Simulation summary

Crystal; Space group; Case; Method; Remark; Volume [Å3/atom]; expt.
AgScLa2; P4mm; -; HSE; -; 29; -
MoPt3Cu2; P4/mmm; -; optB88-vdW; -; 14; -
Na2AlGaTe4; I-42m; -; r2SCAN+D3(BJ)-ATM; -; 28; -
GaKH2; Cmcm; -; r²SCAN; -; 18; -
HfNbSi; Ima2; -; HSE; -; 17; -
Ir3Mn; P4/mmm; (110) biaxial strain, ε = +2.25%; GGA-PBEsol; not the ground state; 14; -
Sc2Hg2Au2TeS5; P1; -; r²SCAN; -; 26; -
Sn3STe5; P3m1; -; LDA; -; 28; -
PtSi2; Pnnm; -; r²SCAN; -; 16; -
ZnCdMg2Te4; Pmm2; -; PET-OMAD-S (machine-learned potential); -; 32; -
Sc2Pd3In2; R-3m; -; r2SCAN+SOC; -; 19; -
ZnMoSc2; P4/mmm; -; r2SCAN+rVV10; -; 18; -
SnNiLuLi; F-43m; -; r²SCAN; -; 17; -
Al4PNSb2; Amm2; -; r²SCAN; -; 21; -
Li2NaBrI2; I4/mmm; -; PET-OMat-S (machine-learned potential); -; 27; -
VPd2Au; Fmmm; -; HSE; -; 16; -
In3AlS6; Cm; -; CHGNet 0.3.0+D3(BJ) (machine-learned potential); -; 22; -
Al2ZnCu2Se5; Cm; -; optPBE-vdW; -; 23; -
ordered Si0.5Ge0.5; P63mc; (10-10) biaxial strain, ε = +1%; GFN1-xTB (tight binding); -; 23; -
Zn2Hg2CaS5; R3m; -; PET-MAD-S 1.6 (machine-learned potential); -; 24; -
GaMoNbTi; Cmm2; -; r2SCAN+SOC; -; 16; -
Al2AsSb; P-4m2; -; LDA; -; 25; -
eta-AuSn4; Ccce; -0.8% uniaxial strain along [001]; r2SCAN+SOC; -; 25; unstrained AuSn4 (Aea2): volume 24.84 Å³/atom (diffraction)
AuCuBa2; P63/mmc; -; r²SCAN; -; 38; -